DFT results

[DFT-PBEsol] ZrTiCo2Cu2In2 [P-4m2]: heat of formation = -0.20 eV atom⁻¹
[PBE0] Cd1 S1 Sn4 Te4 [R3m, No. 160]: average volume per atom = 29.6 A^3/atom
[DFT-PBEsol] zircon-type lutetium phosphate [I4₁/amd, No. 141], +3% uniaxial strain parallel to [001] (remark: without LO-TO splitting): highest optical phonon frequency at Γ = 1032 cm⁻¹; vs lab value: unstrained LuPO4 (I41/amd): highest zone-centre phonon = 1069 cm⁻¹ (single crystal, polarized micro-Raman at room temperature)
[HSE06+D3(BJ)] TaS2 [R-3m], +4.5% shear strain between [11-20] and [1-100]: lowest zone-center optical phonon frequency (negative if imaginary) = 236.2 cm⁻¹
[r2SCAN+SOC] Ca1 Li2 Pt1 [P4/mmm, No. 123], at the lattice parameters of CaPtAu₂ (remark: doubtful): average Fermi velocity = 5.104 10⁵ m/s
[MACE-MPA-0 (machine-learned potential)] Cu1 Rb1 Se1 Te2 [C2/c, No. 15] (remark: doubtful: the cell is unstable against strain in DFT): VRH shear modulus G = 6.97 GPa, Young's modulus (Voigt–Reuss–Hill average) = 19.31 GPa, ν_VRH = 0.386, polycrystalline longitudinal elastic wave velocity v_l = 2.704 km/s, S-wave velocity of the polycrystalline material = 1.165 km/s, elastic Debye temperature θ_D = 124.4 K
[HSE06+D3] CS14 [R-3m], at 1.5 GPa: relative volume change = -14.07 %
[DFT-HSE06] Cs1 Na2 Rb1 S2 [P4mm, No. 99]: computed minimum direct energy gap = 3.438 eV
[DFT-r2SCAN] P₂Se₅ (phosphorus pentaselenide) [Fdd2, No. 43] (remark: without LO-TO splitting): highest optical phonon frequency at Γ = 413 cm⁻¹
[DFT-PBEsol] Cu1 Ti1 Zr2 [P4₂/mmc, No. 131]: heat of formation = 0.01 eV atom⁻¹
[DFT (LDA)] In2GeS [R-3m]: heat of formation = -0.20 eV atom⁻¹
[DFT (LDA)] Al3 Cu1 Ti2 [R3̄m, No. 166], ε_biax = +2.25% in the (112̄0) plane, all other strains zero: mean density of states in a window of roughly ±0.2 eV centred on E_F = 1.044 states/eV per atom, largest local spin magnetic moment μ_spin = 0.000 μ_B
[DFT-r2SCAN] Ag3 Sc2 [I4/mmm, No. 139]: average volume per atom = 19.2 A^3/atom
[MACE-MPA-0 (machine-learned potential)] As2 Ba1 [P2₁/m, No. 11] (remark: doubtful: it relaxed to a cell whose proportions differ from the given one's by over 8%): VRH shear modulus G = 12.71 GPa, Young's modulus (Voigt–Reuss–Hill average) = 33.42 GPa, ν_VRH = 0.315, polycrystalline longitudinal elastic wave velocity v_l = 2.981 km/s, S-wave velocity of the polycrystalline material = 1.550 km/s, elastic Debye temperature θ_D = 166.1 K
[MACE-MPA-0 (machine-learned potential)] Cu1 Rh1 Ti1 [I4mm, No. 107] (remark: doubtful: the cell is unstable against strain in DFT): bulk modulus B_0 = 163 GPa
[MACE-MPA-0 (machine-learned potential)] C1 Hf2 Mg1 [P6₃/mmc, No. 194]: heat of formation = -0.52 eV atom⁻¹